crystal, symmetry, system, observed, method, remark, result
SrMnSi, P4/nmm, on the lattice of CaMnSi, -, r2SCAN, -, magnetization M 0.8 μB per atom
1T-HfSe2, -, -, -, LDA, -, V/N 23 A^3/atom
Sn2Sc2Se5, Cm, -, -, PBE, -, calculated band-gap energy 0.6 eV
TiMo3S4Se4, Pmm2, +1% (010) biaxial strain, -, r2SCAN+rVV10, "doubtful: the average over energy may be far from the value at the Fermi level itself, and can even change the other way", N(E) within ~0.4 eV of E_F 0.290 states/eV per atom
LiAlS2, R3m, -, -, PBE+D3(BJ), -, V/N 19 A^3/atom
BiSb3Se6, -, 2D sheet, -, PBE, "doubtful: the cells may differ in a second way, such as a distortion that only some of them made, so their differences needn't come from the stated change", thickness between the outermost atoms 6.265 Å; unit-cell edge length b 21.32 Å
AlSbTe3, R3m, -, -, PBE+D3(BJ), -, calculated band-gap energy 0.0 eV
NbSn3S8, P-6m2, -, -, PBE+D3(BJ), -, V/N 21 A^3/atom
TiVSi4, F222, on the lattice of TiNbSi4, -, r2SCAN, -, N(E) within ~0.2 eV of E_F 0.328 states/eV per atom
In4Al2P3As3, Cm, -, -, PET-OMat-S (machine-learned potential), -, bulk modulus K 59 GPa
TiYSc2O6, R32, -, -, SCAN, -, magnetization M 0.1 μB per atom
2H-VTe2, P6_3/mmc, -, -, r2SCAN+rVV10, -, total DOS at the Fermi energy 0.165 states/eV per atom; DOS spin polarization near E_F 41.60 %; highest spin moment of any atom 1.211 Bohr magnetons
InGa2P2As, Imm2, "+2.4% uniaxial strain along [100], other dimensions held", -, PBE, -, calculated band-gap energy 0.7 eV
NaLa2FeO6, R-3, "+2% (11-20) biaxial strain, out-of-plane dimension fixed", -, SevenNet-0 (machine-learned potential), -, "strain energy 4.617 meV/atom; average in-plane normal stress (+ tensile, − compressive) 2.777 GPa"
AgAuS, Cmcm, +0.75% (001) biaxial strain, -, PBEsol, -, m_e* 0.11 m₀
NiSe, P42/mmc, -3% uniaxial strain along [001], -, LDA+SOC, "doubtful: the average over energy may be far from the value at the Fermi level itself, and can even change the other way", N(E) within ~0.2 eV of E_F 0.531 states/eV per atom
Mo2AlC MAX phase, P63/mmc, at 3 GPa, -, r2SCAN, -, V/N 13 A^3/atom
cubic GaSb, -, "+2% (001) biaxial strain, out-of-plane dimension fixed", -, PBEsol, -, mean nearest-neighbour distance 2.682 Å; minimum distance from Sb to its nearest neighbors 2.682 Å; maximum distance from Sb to its first-shell neighbors 2.682 Å
WTi3O8, C2/m, +1% (001) biaxial strain, -, PBEsol, -, calculated band-gap energy 0.0 eV
Ca2NH, P-3m1, -, "Ca2NH (Fd-3m): volume 16.28 Å³/atom (293 K, diffraction)", PBE, -, V/N 16 A^3/atom
GeSi2N4, Imma, +1.6% (001) biaxial strain, -, GFN1-xTB (tight binding), -, calculated lowest direct band-gap energy E_dir 1.232 eV
MnAl2Te4, Fmm2, -2.4% biaxial strain in the (001) plane, -, PBE, -, magnetization M 0.0 μB per atom
21R-SiC, -, [0001] axis strained uniaxially by +0.75%, unstrained SiC (phase not stated): hole mass 1 m_e, PBEsol, -, reciprocal of the direction-averaged inverse hole effective mass 0.706 m₀; strain energy 0.945 meV/atom; uniaxial tensile stress (negative in compression) 3.960 GPa
LaScSi2O7, C2, -, -, PBE, -, crystallographic density D_x 4.062 g/cm^3; mean nearest-neighbour distance 1.749 Å; a 6.972 Å; unit-cell edge length b 8.894 Å; c 4.721 Å; conventional unit cell angle β 100.5 degrees
MnCo2Ge, Fm-3m, -, "saturation moment per atom 1.246 μB (L21 Heusler, 5 K, SQUID magnetometry)", SCAN, -, magnetization M 1.3 μB per atom
GeSc2Se4, I-4m2, -, -, PBE, -, V/N 24 A^3/atom
NiAg, Cmmm, -, -, PBEsol, -, formation enthalpy 0.3 eV per atom
9R Li, -, -, "Li (Im-3m): Young's modulus 7.82 GPa (acoustic pulse-echo); Li (phase not stated): shear modulus 4.2 GPa (83 K, low reliability)", PBE+D3, -, N(E) within ~0.4 eV of E_F 0.459 states/eV per atom; Voigt–Reuss–Hill shear modulus 5.93 GPa; isotropic Young's modulus in the Voigt–Reuss–Hill (VRH) scheme 15.67 GPa; second-order elastic constant C11 23.62 GPa; second-order elastic constant C12 13.54 GPa; second-order elastic constant C13 6.70 GPa
Mo2N, I41/amd, +0.75% uniaxial strain along [100], -, MACE-MPA-0 (machine-learned potential), -, strain energy 0.971 meV/atom; uniaxial tensile stress (negative in compression) 3.358 GPa
H4MgZnO4, C2/m, -, -, PBE+D3(BJ), without LO-TO splitting, top zone-centre optical mode 3707 1/cm
Hf2TiMoSi4, Pm, -2% (001) biaxial strain, -, r2SCAN, -, maximum distance from Mo to its first-shell neighbors 2.759 Å; out-of-plane strain ε_⊥ for the (001) orientation 2.159 %
Au3Ag2Sn, C2/m, +2.4% (001) biaxial strain, -, PBEsol, -, maximum distance from Au to its first-shell neighbors 3.139 Å; out-of-plane strain ε_⊥ for the (001) orientation -2.207 %